Calculated properties

Calculations on hexagonal GaZnLa (No. 186) with r²SCAN yield an enthalpy of formation of -0.63 eV atom⁻¹. With HSE, we obtain for monoclinic BaSiH3 (No. 12) an enthalpy of formation of -0.33 eV atom⁻¹. Calculations on orthorhombic CrF3 (No. 70) with r2SCAN+U yield an enthalpy of formation of -2.98 eV atom⁻¹. Measurements on CrF3 (R-3c) find a formation enthalpy of -277 kcal/mol (298 K). Calculations on tetragonal BaLi2GeS4 (No. 121) with HSEsol yield an enthalpy of formation of -1.42 eV atom⁻¹. Calculations on tetragonal CuFe2Mn2 (No. 123) with r²SCAN yield an enthalpy of formation of 0.01 eV atom⁻¹. With GGA-PBE, we obtain for cubic CoMgH3 (No. 221) an enthalpy of formation of -0.18 eV atom⁻¹. With r2SCANh, we obtain for rhombohedral Cu3SbSe3 (No. 148) an enthalpy of formation of -0.18 eV atom⁻¹. When Cu3SbSe3 (Pnma) is measured, the formation enthalpy is -164 kJ/mol (powder, 298 K, EMF). Calculations on Li2PtF6 (P42/mnm) with r2SCAN+rVV10 yield an enthalpy of formation of -2.37 eV atom⁻¹. With r²SCAN, we obtain for orthorhombic CrTlNaCl4 (No. 47) an enthalpy of formation of -1.41 eV atom⁻¹. With r2SCAN+rVV10, we obtain for orthorhombic MoTiTe4 (No. 51) an enthalpy of formation of -0.46 eV atom⁻¹. With r²SCAN, we obtain for tetragonal AlMgKH6 (No. 139) an enthalpy of formation of -0.21 eV atom⁻¹. With r2SCAN+D3, we obtain for rhombohedral PtLuI (No. 166) an enthalpy of formation of -1.20 eV atom⁻¹. With r2SCAN+rVV10, we obtain for hexagonal AgBaP (No. 187) an enthalpy of formation of -0.87 eV atom⁻¹. With GGA-PBE, we obtain for hexagonal In2Eu (No. 191) an enthalpy of formation of -0.46 eV atom⁻¹. Calculations on orthorhombic HfOF2 (No. 29) with GGA-PBE yield an enthalpy of formation of -3.59 eV atom⁻¹. With r²SCAN, we obtain for rhombohedral Ni4SrO5 (No. 166) an enthalpy of formation of -1.39 eV atom⁻¹. Calculations on orthorhombic Fe3K5Cl12 (No. 42) with r2SCAN+U+rVV10 yield an enthalpy of formation of -1.70 eV atom⁻¹. Calculations on tetragonal CrI2 (No. 141) with r2SCAN+rVV10 yield an enthalpy of formation of -0.59 eV atom⁻¹. Measurements on CrI2 (phase not stated) find a formation enthalpy of -37.8 kcal/mol, or -0.546 eV/atom (298 K). With r²SCAN, we obtain for tetragonal AlRu6Fe2Si3 (No. 123) an enthalpy of formation of -0.51 eV atom⁻¹. Calculations on orthorhombic Ta2PbCs2O7 (No. 42) with r²SCAN yield an enthalpy of formation of -2.57 eV atom⁻¹. With r2SCAN+rVV10, we obtain for Cs3FeCl5 (Cmcm) an enthalpy of formation of -1.95 eV atom⁻¹. With HSE, we obtain for B3 AlP an enthalpy of formation of -0.74 eV atom⁻¹. Measurements on it find a formation enthalpy of -39.8 kcal/mol (298 K). With r2SCAN+rVV10, we obtain for K2PtCl6-type ZrTl2Cl6 an enthalpy of formation of -1.82 eV atom⁻¹. Calculations on cubic SmNaO2 (No. 227) with HSE yield an enthalpy of formation of -2.74 eV atom⁻¹.